DFT results

Crystal	Space group	Case	Theory	Calculated band gap [eV]	measured
CdZn4SeTe4	R3m	-2.4% biaxial strain in the (10-10) plane	r2SCAN+D4	0.78	-
P	Amm2	-	revPBE0	2.27	P (orthorhombic black phosphorus (A17), Cmce): band gap = 0.35 eV
Ca$_{3}$PbS$_{4}$ (calcium lead sulfide)	P4/mmm, no. 123	at 4 GPa	HSE06	1.59	-
RbHS	P21/m	+0.75% biaxial strain in the (010) plane	RS-DDH	5.81	-
bcc Ta	-	-0.5% biaxial strain in the (111) plane	HSE06	0.00	unstrained Ta (Im-3m): band gap = 0 eV (a metal, no gap)
AuAlTe2	I-42d	on the lattice of AuGaTe2	HSE06	1.14	-
HfO$_{2}$ (hafnium oxide)	Pmn2$_{1}$, no. 31	-	DD-RSH-CAM+SOC	6.62	HfO2 (phase not stated): band gap = 5.8 eV
Sr$_{2}$CaSnTe$_{2}$Se$_{2}$	P2/m, no. 10	-	HSE12	2.49	-
intermetallic Cu$_{2}$InAuSn$_{2}$	P-4m2, no. 115	-	HISS+SOC	0.00	-
CuInSe2	P3m1	-	r2SCAN0	0.40	CuInSe2 (chalcopyrite, I-42d): band gap = 1.0 eV (298 K)
ordered CdS$_{0.25}$Te$_{0.75}$	Pmm2, no. 25	-	LDA	0.23	-
Sn5S2Te3	Cm	-1% biaxial strain in the (001) plane	HSE12s	0.00	-
intermetallic Sc$_{2}$Ru$_{3}$Ga	Cmmm, no. 65	on the lattice of Sc2Ru3Sn	GGA-PBEsol	0.00	-
wurtzite AlSb	P63mc	-	LDA	0.98	AlSb (phase not stated): band gap = 1.6 eV (indirect, approximate absorption edge, optical absorption)
BeCu$_{2}$Br$_{3}$Cl	Cm, no. 8	-	DSH	5.58	-
Rh3Zn2Sb	P-3m1	-	OFR2	0.00	-
intermetallic Ba$_{2}$Rh$_{2}$Zn	R-3m, no. 166	-	HISS	0.00	-
pyrochlore Lu$_{2}$V$_{2}$O$_{7}$	Fd-3m, no. 227	-	PBEsol+U	1.36	-
Mo$_{4}$GaGe (molybdenum gallium germanide)	P4/mmm, no. 123	-	rSCAN	0.00	-
BaCuP	P63/mmc	-	r2SCAN-L	0.00	-
intermetallic LaZnSn$_{2}$	P4/nmm, no. 129	-	HISS	0.00	-
intermetallic Sc$_{3}$Li$_{2}$Zn	P4/mmm, no. 123	-	MS-PBEl	0.00	-
intermetallic ScYAuAg	F-43m, no. 216	-	HSE06	0.00	-
Mg6SO3Se2	P1	+1% biaxial strain in the (100) plane	optB88-vdW	1.67	-